Computed values

When TiAu (Pm-3m) is measured, the volume is 17.23 Å³/atom (diffraction). Calculations on α-TiAu with DFT (PBEsol) yield an average volume per atom of 16.4 Å3/atom.
With WC, we obtain for RbSnSe2F in P21/m an average volume per atom of 26.4 Å3/atom.
With r²SCAN+rVV10, we obtain for rhombohedral Ba₂SrMn₂O₈ in R3̄m an average volume per atom of 14.8 Å3/atom.
In experiments on HgSe (F-43m), the volume is 28.07 Å³/atom (diffraction). With HSE06+D3(BJ), we obtain for cinnabar-type HgSe in P3221 an average volume per atom of 24.9 Å3/atom.
With DFT (PBEsol), we obtain for rhombohedral RbTaN₂ in R3̄m an average volume per atom of 14.2 Å3/atom.
With DFT (PBEsol), we obtain for cubic LuSc₃N₄ in P4̄3m an average volume per atom of 14.8 Å3/atom.
With r²SCAN+SOC, we obtain for tetragonal W₄Cu in I4/mmm an average volume per atom of 15.1 Å3/atom.
With LAK, we obtain for tetragonal Ta₂Ag in I4/mmm an average volume per atom of 18.8 Å3/atom.
Calculations on hexagonal CuZn₂Ga in P6₃/mmc with r²SCAN+SOC yield an average volume per atom of 14.4 Å3/atom.
Calculations on orthorhombic ZrCuGaAl in Pmmm with DFT-LDA yield an average volume per atom of 15.3 Å3/atom.
With DFT (PBEsol), we obtain for tetragonal K₂MgSiS₄ in I4̄2m an average volume per atom of 22.8 Å3/atom.
With r²SCAN+D3(BJ), we obtain for monoclinic AlGaTe₃ in P2₁/m an average volume per atom of 32.0 Å3/atom.
With DFT (PBEsol), we obtain for rhombohedral CdInBiTe in R3m an average volume per atom of 36.1 Å3/atom.
With HSE06 hybrid DFT, we obtain for orthorhombic ordered Cd₀.₅Zn₀.₅Te in Pmm2 (-2% biaxial strain in the (001) plane) an average volume per atom of 31.5 Å3/atom.
With DFT (PBEsol), we obtain for LiHfNO in P-6m2 an average volume per atom of 11.8 Å3/atom.
With PET-OMAD-S (machine-learned potential), we obtain for tetragonal ordered AlP₀.₄As₀.₄Sb₀.₂ in I4̄m2 an average volume per atom of 23.0 Å3/atom.
In experiments on GaAsO4 (P3121), the volume is 13.61 Å³/atom (173 K, diffraction). With DFT-LDA, we obtain for orthorhombic GaAsO₄ in Cmmm an average volume per atom of 9.4 Å3/atom.
Calculations on triclinic YZr₄O₉ in P1 (at 7.5 GPa) with r2SCAN meta-GGA yield an average volume per atom of 11.8 Å3/atom.
With PET-OMAD-S (machine-learned potential), we obtain for triclinic Ag₄TiGeS₆ in P1 an average volume per atom of 21.4 Å3/atom.
When unstrained Cu3SbS4 (I-42m) is measured, the volume is 19.55 Å³/atom (diffraction). Calculations on famatinite Cu₃SbS₄ in I4̄2m (-1% uniaxial strain along [100]) with r2SCAN meta-GGA yield an average volume per atom of 19.3 Å3/atom.
Calculations on rhombohedral Hf₂Mn₃Fe in R3̄m (+2% uniaxial strain along [0001]) with SevenNet-l3i5 (machine-learned potential) yield an average volume per atom of 14.4 Å3/atom.
With r²SCAN+rVV10, we obtain for tetragonal CoCu₈ in I4/mmm an average volume per atom of 11.3 Å3/atom.
Calculations on tetragonal InGa₂P₃ in I4̄m2 with MS1 yield an average volume per atom of 22.2 Å3/atom.
Calculations on rhombohedral ordered Cd₀.₄Zn₀.₆S₀.₂Se₀.₈ in R3m (-1.5% biaxial strain in the (11-20) plane) with Stillinger-Weber (force field) yield an average volume per atom of 23.6 Å3/atom.